Calculated properties

Formula & Space group & Case & Theory & Remark & Longitudinal speed of sound in a polycrystal [km/s] & Transverse speed of sound in a polycrystal [km/s] & Elastic Debye temperature [K] & measured \\
\hline
VO & Pm-3m & - & MACE-MPA-0 (machine-learned potential) & - & 6.812 & 3.488 & 506.8 & VO (Fm-3m): Debye temperature 614 K \\
V-Mn-Tl compound VMn2Tl & Fm-3m & keeping the VMn2Al lattice & MACE-MPA-0 (machine-learned potential) & - & 6.054 & 2.869 & 417.8 & - \\
Y3ScP4 & Pm-3m & - & PET-MAD-S 1.6 (machine-learned potential) & - & 6.332 & 3.860 & 452.6 & - \\
Ta & Im-3m & - & EAM (force field) & - & 4.121 & 2.022 & 257.9 & longitudinal speed of sound 4.1 km/s (polycrystal, 293 K), transverse speed of sound 2036 m/s (293 K), Debye temperature 240 K (low-temperature value) \\
tausonite (SrTiO3) & - & - & rigid-ion Morse (force field) & - & 7.676 & 4.368 & 630.2 & longitudinal speed of sound 8.029 km/s (perovskite, 298 K, Hill average of single-crystal elastic constants, ultrasonic pulse), transverse speed of sound 4.77 km/s (perovskite, isotropic aggregate value), Debye temperature 689.6 K (perovskite, cubic, 298 K, from elastic constants, Hill average of single-crystal constants, ultrasonic pulse) \\
cadmium oxide (CdO) & Fm-3m & - & CHGNet 0.3.0 (machine-learned potential) & - & 4.371 & 2.082 & 291.8 & Debye temperature 255 K (NaCl structure, diffraction, divalent-ion scattering factors, X-ray Debye-Waller factors) \\
zirconium platinum silicide (ZrPtSi) & F-43m & keeping the TiPtSi lattice & PET-OMat-S+D3(BJ) (machine-learned potential) & - & 5.947 & 2.813 & 370.0 & - \\
cadmium gallium nitride (Cd3GaN) & Pm-3m & - & PET-OMat-S (machine-learned potential) & - & 3.329 & 1.170 & 145.4 & - \\
titanium chromium nitride (TiCr3N4) & Pm-3m & - & PET-OMat-S (machine-learned potential) & not the ground state & 8.255 & 4.417 & 706.4 & - \\
beta-NiAl & - & - & SevenNet-0 (machine-learned potential) & - & 6.086 & 2.442 & 359.4 & - \\
rock-salt CrN & Fm-3m & - & PET-OMat-S (machine-learned potential) & not the ground state & 7.820 & 4.672 & 745.8 & - \\
vacancy-ordered double perovskite Rb2PtBr6 & Fm-3m & - & MACE-MPA-0 (machine-learned potential) & - & 2.156 & 1.206 & 121.3 & - \\
rock-salt SnTe & Fm-3m & - & PBE & - & 3.537 & 2.067 & 213.4 & longitudinal speed of sound 3.23 km/s (298 K), transverse speed of sound 1750 m/s (ultrasonic pulse echo), Debye temperature 170.5 K (NaCl structure, from elastic constants, from room-temperature elastic constants) \\
Sb & Im-3m & - & PET-OMAD-S (machine-learned potential) & - & 3.376 & 1.400 & 159.3 & Sb (R-3m): longitudinal speed of sound 3.14 km/s (298 K), transverse speed of sound 1800 m/s (295 K); Sb (rhombohedral, R-3m): Debye temperature 211 K \\
magnesium silicide (Mg2Si) & Fm-3m & - & LDA & - & 7.742 & 4.856 & 582.4 & Debye temperature 570 K (from elastic constants, resonant ultrasound) \\
CsCl-type VRu & - & - & PET-OMat-S (machine-learned potential) & - & 5.850 & 2.716 & 381.7 & - \\